First-principles data

When Bi₃GeSbTe₇ (P3m1, No. 156) (-2.25% (0001) biaxial strain) is calculated with rVV10, the lattice constant a is 4.338 Å, the unit-cell edge length c is 24.76 Å, the mass per unit volume is 7.054 g/cm³, the mean distance to the closest neighbouring atom is 3.087 Å, the minimum distance from Ge to its nearest neighbors is 3.037 Å and the largest Ge–ligand distance in the first coordination shell is 3.044 Å.
We ran WC on GaInN₂ (P3m1, No. 156) and found that its theoretical E_gap is 0.26 eV. In experiments on In0.5Ga0.5N (alloy, wurtzite, P63mc), the band gap is 1.75 eV (film, 295 K, optical absorption).
We ran DFT (PBE) on a two-dimensional (2D) nanosheet of MoS₂ (biaxial strain ε_∥ = +1%) and found that its lowest zone-center optical phonon frequency (negative if imaginary) is 273.5 cm^-1.
We ran PET-MAD-S 1.6 (machine-learned potential) on Au₂In₆Sn (P-3m1, No. 164) (P-3m1 ordering, 33% unlike pairs) and found that its average volume per atom is 25.7 Å3/atom.